{"formula": "CuNi6O12", "sg": "Imm2", "case": "(110) surface", "xc": "r²SCAN", "surface formation energy [J/m²]": 1.32}
{"formula": "CdTe2", "sg": "Cc", "lab value": "CdTe2 (Pa-3): band gap = 1.08 eV (film, indirect gap)", "xc": "r2SCAN+rVV10", "calculated E_gap [eV]": 0.63}
{"formula": "tetragonal Y5As4Se", "sg": "I4/m", "xc": "r²SCAN", "bulk modulus K [GPa]": 83}
{"formula": "rhombohedral Sr7LaTa6V2O24", "sg": "R3", "xc": "r²SCAN", "cell volume per atom [Å^3/atom]": 12.9}
{"formula": "monoclinic TiO(SeO3)", "sg": "C2/c", "xc": "r2SCAN+D4", "calculated E_gap [eV]": 2.72}
{"formula": "monoclinic Mg2PdAgGeSb", "sg": "P2_1/m", "xc": "r2SCAN+rVV10", "bulk modulus K [GPa]": 79}
{"formula": "orthorhombic Mg2Os4Si5", "sg": "Ibam", "xc": "r²SCAN", "magnetic moment per atom [μB per atom]": 0.00}
{"formula": "tetragonal Pb8Bi", "sg": "I4/mmm", "xc": "r²SCAN", "ρ_calc [g/cm3]": 10.99, "energy relative to competing phases [meV/atom]": 12, "energy of cohesion [eV per atom]": 2.75, "DOS at E_F [per eV per atom]": 0.51}
{"formula": "Cu3Al2", "sg": "P-3m1", "xc": "r²SCAN", "width of the spectral range with hyperbolic behavior [eV]": 0.00, "CIELAB chroma": 23, "CIELAB L*": 84, "colour coordinate a*": 4, "b* component in CIE L*a*b* color space": 23, "minimum plasma energy over polarizations [eV]": 6.02}
{"formula": "orthorhombic NdNiGe3", "sg": "Cmmm", "xc": "r²SCAN", "bulk modulus K [GPa]": 103}
{"formula": "orthorhombic WReIrB6", "sg": "Ama2", "xc": "r²SCAN", "shear modulus of elasticity [GPa]": 250, "modulus of elasticity [GPa]": 600}
{"formula": "KNa2Pb3Mg3In3Se12", "sg": "P2/m", "case": "(010) surface", "xc": "r²SCAN", "surface formation energy [J/m²]": 0.42}
{"formula": "RbMgAsO4", "sg": "P21/m", "xc": "HSE06", "cell volume per atom [Å^3/atom]": 18.4}
{"formula": "K4Cu2O3", "sg": "C2/c", "xc": "r2SCAN+U", "magnetic moment per atom [μB per atom]": 0.00}
{"formula": "trigonal CsCu3O2", "sg": "P-3m1", "case": "temperature: 300, bands: hse06, carriers: holes, doping: 19", "xc": "phonons at Γ and the response to a field (r2SCAN+U)", "static relative permittivity supplied to AMSET": 7.7, "effective PO phonon energy ħω_PO [meV]": 11}
{"formula": "B2 TiCo", "sg": "Pm-3m", "case": "ISPIN = 1", "lab value": "TiCo (Pm-3m): formation enthalpy = -82.6 kJ/mol (298 K, direct synthesis calorimetry)", "xc": "r²SCAN", "enthalpy of formation [eV per atom]": -0.25}